First-principles data

DFT-PBE gives CaSrTi2O6 (space group P4/mmm) (remark: without LO-TO splitting) a highest phonon wavenumber at q = 0 (without LO–TO splitting) of 755 cm^-1. When Si3N4 (P63/m) at ambient pressure is measured, the highest zone-centre phonon is 1047 cm⁻¹ (Raman). DFT-PBEsol gives β-silicon nitride (at p = 4 GPa) (remark: without LO-TO splitting) a highest phonon wavenumber at q = 0 (without LO–TO splitting) of 1060 cm^-1. PBE+D3(BJ) predicts that WSeTe (space group P63mc) (remark: without LO-TO splitting) has a highest phonon wavenumber at q = 0 (without LO–TO splitting) of 280 cm^-1. DFT (LDA) gives yttrium orthoaluminate (space group R-3c) (remark: without LO-TO splitting) a highest phonon wavenumber at q = 0 (without LO–TO splitting) of 790 cm^-1. In experiments on unstrained CdTe (F-43m), the highest zone-centre phonon is 141 cm⁻¹ (Raman scattering). rSCAN gives zinc-blende cadmium telluride (space group F-43m) (uniaxial strain ∥ [001]: +3.6%, transverse dimensions constant) (remark: without LO-TO splitting) a highest phonon wavenumber at q = 0 (without LO–TO splitting) of 129 cm^-1. DFT-PBEsol predicts that ordered Ca0.5Sr0.5Ti0.5Zr0.5O3 (space group F-43m) (remark: without LO-TO splitting) has a highest phonon wavenumber at q = 0 (without LO–TO splitting) of 864 cm^-1. PET-MAD-S 1.6 (machine-learned potential) gives InBP2 (space group P3m1) (remark: without LO-TO splitting) a highest phonon wavenumber at q = 0 (without LO–TO splitting) of 706 cm^-1. DFT-PBEsol gives Y5InN6 (space group P2/m) (remark: without LO-TO splitting) a highest phonon wavenumber at q = 0 (without LO–TO splitting) of 565 cm^-1. DFT-PBE gives tungsten trioxide (space group P4/nmm) (ε_biax = -4.5% in the (110) plane, all other strains zero) (remark: without LO-TO splitting) a highest phonon wavenumber at q = 0 (without LO–TO splitting) of 1161 cm^-1. DFT (r2SCAN) predicts that RuSi2 (space group Fm-3m) (remark: without LO-TO splitting) has a highest phonon wavenumber at q = 0 (without LO–TO splitting) of 263 cm^-1. MACE-MPA-0 (machine-learned potential) predicts that PbSi4CGe4 (space group Imm2) (remark: without LO-TO splitting) has a highest phonon wavenumber at q = 0 (without LO–TO splitting) of 489 cm^-1. When unstrained Ge (4-layer polytype, P63/mmc) is measured, the highest zone-centre phonon is 299 cm⁻¹ (powder, Raman). Tersoff (force field) gives lonsdaleite germanium (+1% axial strain in the [11-20] direction) (remark: without LO-TO splitting) a highest phonon wavenumber at q = 0 (without LO–TO splitting) of 329 cm^-1. DFT-PBEsol gives Li2Sr (space group Fd-3m) (remark: without LO-TO splitting) a highest phonon wavenumber at q = 0 (without LO–TO splitting) of 275 cm^-1. DFT (r2SCAN) gives WAl (space group P-6m2) (remark: without LO-TO splitting) a highest phonon wavenumber at q = 0 (without LO–TO splitting) of 380 cm^-1. SevenNet-0 (machine-learned potential) predicts that Ta2Nb2MoRuN6 (space group P-6) (remark: without LO-TO splitting) has a highest phonon wavenumber at q = 0 (without LO–TO splitting) of 574 cm^-1. DFT-PBE predicts that ordered Sn0.125Si0.375Ge0.5 (space group Amm2) (ε_biax = -3% in the (001) plane, all other strains zero) (remark: without LO-TO splitting) has a highest phonon wavenumber at q = 0 (without LO–TO splitting) of 407 cm^-1. SevenNet-0 (machine-learned potential) predicts that ordered Zr2In0.5Al0.5C (space group P-6m2) (remark: without LO-TO splitting) has a highest phonon wavenumber at q = 0 (without LO–TO splitting) of 489 cm^-1. DFT-PBE gives ordered Mg0.5Cd0.5S0.5Te0.5 (space group P3m1) ((0001) biaxial strain, ε = +1%) (remark: without LO-TO splitting) a highest phonon wavenumber at q = 0 (without LO–TO splitting) of 331 cm^-1. As measured, MgF2 (P42/mnm) has a highest zone-centre phonon of 515 cm⁻¹ (polarized Raman scattering at room temperature). DFT-PBE gives rutile magnesium fluoride (remark: without LO-TO splitting) a highest phonon wavenumber at q = 0 (without LO–TO splitting) of 494 cm^-1. PET-OMat-S (machine-learned potential) gives Mn2PtNi5 (space group Pmmm) (remark: without LO-TO splitting) a highest phonon wavenumber at q = 0 (without LO–TO splitting) of 273 cm^-1. DFT-PBEsol predicts that Mg4TiSiO8 (space group F-43m) (remark: without LO-TO splitting) has a highest phonon wavenumber at q = 0 (without LO–TO splitting) of 800 cm^-1. DFT-PBE predicts that LaScSb2O6 (space group R3m) (remark: without LO-TO splitting) has a highest phonon wavenumber at q = 0 (without LO–TO splitting) of 695 cm^-1. PET-OMAD-S+D3(BJ) (machine-learned potential) gives BaCaTi2O6 (space group Fm-3m) (on the lattice of BaSrTi2O6) (remark: without LO-TO splitting) a highest phonon wavenumber at q = 0 (without LO–TO splitting) of 803 cm^-1. DFT-PBE gives ordered KCl0.5Br0.5 (space group R-3m) (+3% axial strain in the [11-20] direction) (remark: without LO-TO splitting) a highest phonon wavenumber at q = 0 (without LO–TO splitting) of 139 cm^-1. SevenNet-0 (machine-learned potential) predicts that aragonite-type lanthanum borate (remark: without LO-TO splitting) has a highest phonon wavenumber at q = 0 (without LO–TO splitting) of 1319 cm^-1. DFT-PBE gives ordered AlSe0.5S0.5 (space group Pmn21) (-0.5% axial strain in the [001] direction) (remark: without LO-TO splitting) a highest phonon wavenumber at q = 0 (without LO–TO splitting) of 459 cm^-1. PET-OMat-S (machine-learned potential) predicts that Bi2RuAlO6 (space group Pmm2) (remark: without LO-TO splitting) has a highest phonon wavenumber at q = 0 (without LO–TO splitting) of 659 cm^-1. r2SCAN+D3(BJ)-ATM gives InGa3Al2N6 (space group P-4m2) ((110) biaxial strain, ε = -2.25%) (remark: without LO-TO splitting) a highest phonon wavenumber at q = 0 (without LO–TO splitting) of 807 cm^-1. DFT-PBEsol predicts that ordered Mg0.75Zn0.25Se (space group Pm-3m) (remark: without LO-TO splitting) has a highest phonon wavenumber at q = 0 (without LO–TO splitting) of 251 cm^-1. DFT-PBEsol gives wurtzite AlP (space group P63mc) (at 2 GPa) (remark: without LO-TO splitting) a highest phonon wavenumber at q = 0 (without LO–TO splitting) of 444 cm^-1. SevenNet-0+D3(BJ) (machine-learned potential) predicts that ordered Na0.5Li0.5TaO3 (space group Pmm2) (remark: without LO-TO splitting) has a highest phonon wavenumber at q = 0 (without LO–TO splitting) of 865 cm^-1. DFT-PBE gives Cd2SeTe (space group P3m1) (+3% biaxial strain in the (0001) plane, other dimensions held) (remark: without LO-TO splitting) a highest phonon wavenumber at q = 0 (without LO–TO splitting) of 153 cm^-1.